Computed values

Compound & Space group & Case & Method & Remark & Result & lab value \\
\hline
AgCdAlTe$_3$ & Cm, #8 & +1.6% biaxial strain in the (001) plane & DFT-LDA & doubtful & hole mass (harmonic mean over directions) 0.144 m_e & - \\
cubic Hf$_3$N$_4$ & - & -1.2% uniaxial strain along [111] & DFT (PBEsol) & - & hole mass (harmonic mean over directions) 0.604 m_e; energy relative to the unstrained cell 1.769 meV/atom; uniaxial stress, positive in tension -4.540 GPa & - \\
C$_3$H$_7$PO$_2$ & P$\bar{1}$, #2 & at 1 GPa & DFT-LDA & - & hole mass (harmonic mean over directions) 2.143 m_e & - \\
C$_6$H$_{28}$N$_6$S$_6$Ge$_2$ & P$\bar{1}$, #2 & - & DFT-LDA & doubtful: the cell isn't fully relaxed & hole mass (harmonic mean over directions) 9.310 m_e & - \\
SNF$_3$ & Pnma, #62 & at 2 GPa & v2-sregTM & - & hole mass (harmonic mean over directions) 2.643 m_e & - \\
NaP3O8 & C2/m & - & DFT-LDA & - & hole mass (harmonic mean over directions) 1.601 m_e & - \\
KRbCd$_2$Ir$_2$Cl$_{12}$ & C2, #5 & - & DFT-LDA & doubtful & hole mass (harmonic mean over directions) 2.901 m_e & - \\
In$_4$GaScN$_6$ & Pmm2, #25 & - & vdW-DF & - & hole mass (harmonic mean over directions) 0.301 m_e & - \\
CaCu2SiSe3Te & Ama2 & - & DFT (r2SCAN) & doubtful & hole mass (harmonic mean over directions) 0.371 m_e & - \\
Al$_3$B$_2$As$_5$ & Imm2, #44 & on the lattice of Ga3B2As5 & DFT (r2SCAN) & - & hole mass (harmonic mean over directions) 0.230 m_e & - \\
tetragonal CaTiO$_3$ perovskite & - & -1.5% uniaxial strain along [110] & DFT (r2SCAN) & doubtful & hole mass (harmonic mean over directions) 0.709 m_e & - \\
KMgSbBr2Cl4 & C2 & - & hybrid DFT (HSE06) & doubtful & hole mass (harmonic mean over directions) 3.419 m_e & - \\
C8H7PO2 & P21 & - & r²SCAN+D3(BJ) & doubtful & hole mass (harmonic mean over directions) 9.216 m_e & - \\
2H-WSe$_2$ & P6$_3$/mmc, #194 & +3.38% shear strain between [1-100] and [11-20] & DFT-LDA & - & hole mass (harmonic mean over directions) 0.835 m_e; median energy of the optical transitions 4.218 eV; energy relative to the unstrained cell 5.949 meV/atom; shear stress 2.893 GPa & WSe2 (2H (Bernal-stacked) bilayer, P63/mmc): hole mass = 0.38 m_e (few layers, 2 layers, scanning SET compressibility) \\
BaNiF$_6$ & R$\bar{3}$m, #166 & +1.5% biaxial strain in the (0001) plane & DFT (PBEsol) & doubtful & hole mass (harmonic mean over directions) 5.366 m_e & - \\
BaAl$_2$Hf$_2$O$_8$ & P$\bar{3}$, #147 & on the lattice of BaAl2Ti2O8 & LAK & - & hole mass (harmonic mean over directions) 4.220 m_e & - \\
Li$_2$TaO$_3$ & C2/m, #12 & C2/m order & DFT-LDA & doubtful: the gap is so narrow that the bands may be inverted & hole mass (harmonic mean over directions) 1.489 m_e & - \\
AlOBr & Pmmn & - & HSE06+D3(BJ) & doubtful & hole mass (harmonic mean over directions) 1.044 m_e & - \\
Ba$_5$Bi$_2$OTe & P4/mmm, #123 & - & DFT (PBEsol) & - & hole mass (harmonic mean over directions) 0.155 m_e; shear modulus (Hill average) 19.11 GPa; Young's modulus (Hill average) 48.31 GPa; elastic constant C11 66.71 GPa; elastic constant C12 20.96 GPa & - \\
IrInF$_6$ & R$\bar{3}$m, #166 & - & DFT (PBEsol) & doubtful & hole mass (harmonic mean over directions) 9.120 m_e & - \\
Cd2BiPO6 & Cmc21 & - & DFT (r2SCAN) & doubtful & hole mass (harmonic mean over directions) 4.031 m_e & - \\
Cs$_2$UO$_2$Cl$_4$ & C2/m, #12 & +2.25% biaxial strain in the (001) plane, other dimensions held & hybrid DFT (HSE06) & doubtful: the differences between the cells may be largely numerical noise or rounding & hole mass (harmonic mean over directions) 4.312 m_e & - \\
CO$_2$ & P4$_2$/mnm, #136 & - & optB88-vdW & doubtful & hole mass (harmonic mean over directions) 2.995 m_e & - \\
Na2GeI4 & I4/mmm & - & HLE17 & - & hole mass (harmonic mean over directions) 0.189 m_e & - \\
Sr2Bi2O2Se3 & C2/m & -3% biaxial strain in the (001) plane & DFT (PBEsol) & - & hole mass (harmonic mean over directions) 0.361 m_e; energy relative to the unstrained cell 14.55 meV/atom; mean in-plane stress, positive in tension -3.288 GPa & - \\
SrB$_2$PbO$_6$ & R$\bar{3}$, #148 & - & DFT (PBEsol) & - & hole mass (harmonic mean over directions) 2.325 m_e & - \\
Pb$_4$Zr$_3$O$_{10}$ & I4/mmm, #139 & - & DFT (PBEsol) & - & hole mass (harmonic mean over directions) 0.581 m_e; median energy of the optical transitions 5.546 eV & - \\
CsRbHgTe & P$\bar{4}$3m, #215 & - & DFT (PBEsol) & - & hole mass (harmonic mean over directions) 0.805 m_e; energy relative to the F-43m order -6.744 meV/atom & - \\
Bi$_2$WO$_6$ & C2/m, #12 & - & DFT (PBEsol) & - & hole mass (harmonic mean over directions) 1.942 m_e & - \\
PdZnC$_4$N$_4$ & P4$_2$/mcm, #132 & at 3 GPa & MS2 & - & hole mass (harmonic mean over directions) 6.106 m_e & - \\
cubic CaF$_2$ & - & +1.5% biaxial strain in the (110) plane & DFT (PBEsol) & - & hole mass (harmonic mean over directions) 1.926 m_e; energy relative to the unstrained cell 2.636 meV/atom; mean in-plane stress, positive in tension 2.085 GPa & - \\
MgGaSiN3 & Cc & +1% biaxial strain in the (001) plane & DFT (PBEsol) & - & hole mass (harmonic mean over directions) 1.307 m_e; energy relative to the unstrained cell 2.528 meV/atom; mean in-plane stress, positive in tension 3.810 GPa & - \\